DFT-HSE06 predicts that rhombohedral MgN2Ti [R-3m, #166] ((0001) biaxial strain, ε = +3%) has a computed band gap of 1.49 eV.
DFT-r2SCAN predicts that CoPd7 [Fm-3m] has a computed band gap of 0.00 eV.
DFT-r2SCAN predicts that defect chalcopyrite manganese thiogallate has a computed band gap of 2.04 eV. Experimentally, it has a band gap of 3.75 eV (single crystal, along c, spectroscopic ellipsometry).
DFT-HSE06 predicts that rhombohedral BaCaGaPt [R3m, #160] has a computed band gap of 0.00 eV.
r²SCAN+D3(BJ) predicts that hexagonal CuLa3Se7Si [P6_3, #173] has a computed band gap of 1.79 eV.
HISS gives rhombohedral ordered Cd0.4Hg0.6Te [R3m, #160] (biaxially strained by -3% in the (0001) plane, cell otherwise fixed) a computed band gap of 0.89 eV.
HSE03 gives orthorhombic CN2Nb3Ru [Immm, #71] a computed band gap of 0.00 eV.
QSGW gives rhombohedral potassium niobate ((11-20) biaxial strain, ε = -1%) a computed band gap of 4.55 eV.
SCAN+rVV10 gives cubic cesium tantalate (CsTaO3) [Pm-3m, #221] a computed band gap of 2.19 eV.
DFT-PBEsol gives Ru2AuAl3 [Cmmm] a computed band gap of 0.00 eV.
LDA (VWN) gives Sc2RuP [Amm2] a computed band gap of 0.00 eV.
DFT-r2SCAN predicts that tetragonal MoPt2Zn [P4/mmm, #123] (in the MoRh2Zn lattice) has a computed band gap of 0.00 eV.